Calculated properties

r²SCAN+rVV10 run on As₁₀Bi₆O₂₃ [P1] finished: magnetic moment = 0.00 μ_B/atom
r²SCAN+rVV10 run on N₃O₁₀V(010) surface [P2₁/c] finished: specific surface energy = 0.11 J/m^2
r²SCAN+rVV10 run on BaKO₆PdTa [R3m] finished: elastic shear modulus = 62 GPa, Young's modulus E = 162 GPa
r²SCAN run on C₄Li₂N₂Ta₂Zr₃ [R3̄m] finished: atomic volume = 11.2 Å3/atom
r²SCANh run on Al₃₁As₃₁PoZn [Cm] finished: computed bandgap energy = 2.03 eV
r²SCAN+rVV10 run on B₄W(101̄1) surface [R3̄m] finished: workfunction = 5.67 eV
r²SCAN run on CuS₂₄Sc₂₃Se₂₄ [P1] finished: energy relative to competing phases = 87 meV per atom
r²SCAN run on ClEu₆F₁₃ [P3] finished: atomic volume = 16.4 Å3/atom
r²SCAN run on Bi₂Cs₃O₁₂Ta₃ [C2/m] finished: density = 6.34 g/cc, energy of cohesion = 5.64 eV per atom
r²SCAN run on Li9Mg6AlO12 [P2/m] finished: atomic volume = 8.4 Å3/atom
HSE06 run on InMgSbTe [Pca2₁] finished: computed minimum direct band gap = 1.78 eV, computed energy gap including spin-orbit interaction = 1.53 eV
r²SCAN+rVV10 run on MgMoO₄(001) surface [P1̄] finished: specific surface energy = 0.57 J/m^2
HSEsol run on Bi2Mg16Cd7Te23 [P1] finished: atomic volume = 33.8 Å3/atom
r²SCAN+D4 run on HfTe₃ [P2₁/m] finished: K_0 = 31 GPa [experiment: bulk modulus 45.3 GPa (295 K, high-pressure synchrotron powder diffraction)]
r²SCAN+rVV10 run on Sn2Se3S [Pmmn], (001) surface (remark: about 0.4 eV more on a face of like energy) finished: IE (semilocal DFT) = 5.58 eV, electron affinity E_ea calculated with a semilocal XC functional = 4.99 eV
HSE06 run on Ag₃H₄I₃Si₄ [P1̄] finished: computed bandgap energy = 2.32 eV